First-principles data

tetragonal Ir₈Rh(100) (I4/mmm, #139) (8.1 Å thin film) was studied in r²SCAN, where its work function Φ equals 4.9 eV.

hexagonal CaAg₆Ga₄ (P6̄m2, #187) was studied in r2SCAN+D3(BJ)-ATM, where its average DOS within approximately ±0.4 eV of the Fermi level equals 0.340 states/eV per atom.

Within MEAM (force field), tetragonal CrCo₃ (I4/mmm, #139) is found to have a bulk modulus K of 194 GPa.

Within HISS, trigonal Sc₃HfSn₂C₂ (P3m1, #156) is found to have an average DOS within approximately ±0.4 eV of the Fermi level of 0.265 states/eV per atom.

Within GGA-PBEsol, YHf5In8 (P4/mbm) (far pair) is found to have an average DOS within approximately ±0.4 eV of the Fermi level of 0.642 states/eV per atom.

An O-for-N substitution in hexagonal Ba₃FeN₃ (P6₃/m, #176) (sublattice concentration 1/12) was studied in r²SCAN (remark: doubtful: it includes the strain energy of another functional's geometry), where its substitution energy equals -2.7 eV.

InBi (P63mc) was studied in r²SCAN, where its average volume per atom equals 39 Å^3/atom. Experiment gives InBi (P4/nmm) a volume of 29.88 Å³/atom (diffraction).

Within PET-MAD-S 1.6+D3(BJ) (machine-learned potential), trigonal ScAgSe₂ (P3̄m1, #164) is found to have a bulk modulus K of 71 GPa.

Within PET-MAD-S 1.6 (machine-learned potential), orthorhombic Ti₂Pd₃ (Cmcm, #63) is found to have an average volume per atom of 15 Å^3/atom. Experimentally, Ti2Pd3 (Cmcm) has a volume of 15.33 Å³/atom (diffraction).

The (110) surface of Ti2CoZn (P4/mmm) (10.6 Å film) was studied in r²SCAN, where its surface formation energy equals 1.5 J/m^2.

Within r²SCAN, a neutral Pt vacancy in rhombohedral PtNiPb₂O₆ (R3, #146) (40-site supercell) (remark: not the ground state) is found to have an average DOS within approximately ±0.4 eV of the Fermi level of 0.264 states/eV per atom, a DOS spin polarization near EF of -0.80 %, a total spin magnetic moment of the cell of 8.175 μB and a max. atomic spin moment ms of 1.661 μB.

orthorhombic TiPtSi₂(010) (Pmn2₁, #31) (16.7 Å thin film) was studied in BEEF-vdW, where its work function Φ equals 4.2 eV.

Within GGA-PBEsol, triclinic Cr₃OsS₄ (P1̄, #2) is found to have a calculated bandgap of 0.0 eV.

orthorhombic Ni₂Rh₂Pd (Immm, #71) was studied in r²SCAN, where its mean interatomic distance between nickel and its 12 nearest neighbouring atoms equals 2.637 Å.

orthorhombic Y₆RhZn₅(010) (Cmmm, #65) (7.4 Å thin film) was studied in r²SCAN, where its surface formation energy equals 1.2 J/m^2.

A Mo-for-Co substitution in B2 CoAl (sublattice concentration 1/16) was studied in r²SCAN, where its unit-cell parameter a equals 2.847 Å, its average distance from the dopant site to its 8 nearest neighbors equals 2.517 Å and its relative change in mean atomic volume equals 2.585 %.